DFT results

Crystal & Symmetry & Functional & Remark & Highest Γ-point phonon frequency [1/cm] & lab value \\
\hline
La2MgTe4 & I-42d & r2SCAN+rVV10 & has imaginary modes; without LO-TO splitting & 188 & - \\
monoclinic Mg₂Si₅N₈ & Cc & r²SCAN & without LO-TO splitting & 1073 & - \\
Ni2TiO4 & Fd-3m & PBEsol+U & without LO-TO splitting & 759 & - \\
tetragonal AlPS₄ & P4̄2c & r2SCAN+rVV10 & without LO-TO splitting & 597 & - \\
α-FeP₄ & - & r²SCAN & without LO-TO splitting & 521 & - \\
orthorhombic SrZnO₂ & Pna2₁ & r²SCAN & without LO-TO splitting & 573 & - \\
trigonal Ca₃SeS₂ & P3̄m1 & r²SCAN & without LO-TO splitting & 311 & - \\
tetragonal LiTaO₃ & P4mm & r²SCAN & has imaginary modes; without LO-TO splitting & 717 & - \\
trigonal MgBe₂N₂ & P3̄m1 & r²SCAN & without LO-TO splitting & 813 & - \\
orthorhombic MgHf₂O₅ & Cmcm & r²SCAN & without LO-TO splitting & 746 & - \\
ErPt2Si2 & P4/nmm & r²SCAN & without LO-TO splitting & 407 & - \\
AtCl3 & Cmc21 & r2SCAN+rVV10 & without LO-TO splitting & 320 & - \\
Rb2MoSe4 & Pnma & r2SCAN+rVV10 & without LO-TO splitting & 367 & - \\
MnTaNbO6 & P42nm & r2SCAN+U & has imaginary modes; without LO-TO splitting & 867 & - \\
monoclinic Y₂Ag₂Te₃S & Cm & r2SCAN+rVV10 & without LO-TO splitting & 268 & - \\
K4Fe3F12 & C2/m & r2SCAN+U & has imaginary modes; without LO-TO splitting & 579 & - \\
rhombohedral Sr₄MgRe₂O₁₂ & R3̄m & r²SCAN & has imaginary modes; without LO-TO splitting & 869 & - \\
Rb2ZnP2Se6 & P-1 & r2SCAN+rVV10 & without LO-TO splitting & 507 & - \\
monoclinic SrVSi₂O₆ & C2/c & r2SCAN+U & without LO-TO splitting & 1046 & - \\
cubic Mg₂SiO₄ & Fd3̄m & r²SCAN & without LO-TO splitting & 833 & highest zone-centre phonon 837 cm⁻¹ (spinel, powder, micro-Raman) \\
B2 ScZn & - & r²SCAN & without LO-TO splitting & 203 & - \\
monoclinic Pb₂TeO₅ & C2/c & r²SCAN & without LO-TO splitting & 691 & - \\
SmRhSn & P-62m & r²SCAN & without LO-TO splitting & 182 & - \\
tetragonal NbO(AsO₄) & P4/n & r²SCAN & without LO-TO splitting & 980 & - \\